First-principles data

crystal	symmetry	system	method	theoretical band gap E$_{g}$ [eV]	measured
Al$_{5}$Ni$_{2}$PtCo$_{2}$	P4/mmm	-	DFT (PBEsol)	0.00	-
RhNi4	I4/m	(110) surface, 7.9 Å film	hybrid DFT (HSE06)	0.00	-
GaVHf	P4/nmm	-	DFT (LDA)	0.00	-
SrTe$_{3}$	P$\bar{4}$2$_{1}$m	(100) slab, 3.9 Å slab	HISS	1.53	-
TiCo2NiSi2	Pmn21	(100) surface, 5.4 Å film	hybrid DFT (HSE06)	0.00	-
Zn$_{2}$MgO$_{3}$	C222$_{1}$	(110) slab, 12.9 Å slab	HISS	3.81	Zn2MgO3 (alloy, P63mc): band gap 3.99 eV (film, optical transmission)
VTi$_{2}$Si$_{2}$Ge	Cmmm	(010) slab, 4.3 Å slab	DFT (r2SCAN)	0.00	-
Cd$_{3}$Se$_{2}$Te	Cc	-	r2SCAN+rVV10	0.99	-